DFT results

Mn3CP (I4/mcm) by r²SCAN -> ΔH_f -0.27 eV atom⁻¹
Tl3VO4 (P63mc) by r²SCAN -> ΔH_f -1.60 eV atom⁻¹
LuIr2P2 (I4/mmm) by r²SCAN -> ΔH_f -0.88 eV atom⁻¹
Cs2MnCrO4 (I-4) by r2SCAN+rVV10 -> ΔH_f -2.04 eV atom⁻¹
Cs2ScTlH6 (Fm-3m) by r²SCAN -> ΔH_f -0.24 eV atom⁻¹
LaOF (P-62m) by r²SCAN -> ΔH_f -4.03 eV atom⁻¹ [observed: LaOF (R-3m): formation enthalpy = -1211 kJ/mol (powder, 298 K, oxide melt drop solution calorimetry)]
rock-salt ThN (Fm-3m) by r²SCAN -> ΔH_f -1.73 eV atom⁻¹ [observed: formation enthalpy = -391.2 kJ/mol (298.15 K, National Bureau of Standards selected value)]
Sm2Tl (P6_3/mmc) by GGA-PBE -> ΔH_f -0.27 eV atom⁻¹
MnRuH3 (R-3c) by r²SCAN -> ΔH_f -0.05 eV atom⁻¹
EuOBr (P4/nmm) by GGA-PBE -> ΔH_f -2.44 eV atom⁻¹
RbSrBr3 (Pnma) by r2SCAN+rVV10 -> ΔH_f -2.25 eV atom⁻¹
NiCoTe2 (P-3m1) by GGA-PBE -> ΔH_f -0.11 eV atom⁻¹
Nb3As (Pm-3n), spin-restricted by r²SCAN -> ΔH_f -0.43 eV atom⁻¹
Zn4Sn3ON6 (I-4m2) by r²SCAN -> ΔH_f -0.30 eV atom⁻¹
CuAl2NbN4 (I-4) by r2SCANh -> ΔH_f -1.05 eV atom⁻¹
BaCaMo2O8 (C2/c) by HSE -> ΔH_f -2.54 eV atom⁻¹
HfRhGa5 (P4/mmm) by r²SCAN -> ΔH_f -0.48 eV atom⁻¹
MnTi2Cl6 (C2/m) by r2SCAN+U+rVV10 -> ΔH_f -1.80 eV atom⁻¹
Li3Si (Fm-3m) by GGA-PBE -> ΔH_f -0.22 eV atom⁻¹
TlPb2Te4 (R-3m), no spin by r2SCAN+rVV10 -> ΔH_f -0.32 eV atom⁻¹
Ca2MnGeO6 (P21/c) by r2SCAN+U -> ΔH_f -2.55 eV atom⁻¹
AlSiP (Pnma) by LAK -> ΔH_f -0.39 eV atom⁻¹
CsCd4P3 (P4/mmm) by HSEsol -> ΔH_f -0.24 eV atom⁻¹
Ni(OH)3·H2O (Pc) by r2SCAN+U+rVV10 -> ΔH_f -1.01 eV atom⁻¹
LaAcCu2Te4 (C2/m) by HSEsol -> ΔH_f -1.20 eV atom⁻¹
B2O3 (I2_13) by GGA-PBE -> ΔH_f -2.37 eV atom⁻¹ [observed: B2O3 (phase not stated): formation enthalpy = -1273 kJ/mol (298 K)]
NiMoO(PO4) (C2/c) by r2SCAN+U -> ΔH_f -2.06 eV atom⁻¹
Cs4MgBiP (R3m) by GGA-PBE -> ΔH_f -0.35 eV atom⁻¹
Ni2GeCl6 (Pnnm) by r2SCAN+U+rVV10 -> ΔH_f -0.89 eV atom⁻¹
NaScSnF6 (C2/c) by r²SCAN -> ΔH_f -3.32 eV atom⁻¹
Lu2TlPb2 (P4/mbm) by r²SCAN -> ΔH_f -0.25 eV atom⁻¹
NaTiCl5 (P1), spin-restricted by r2SCAN+U -> ΔH_f -1.80 eV atom⁻¹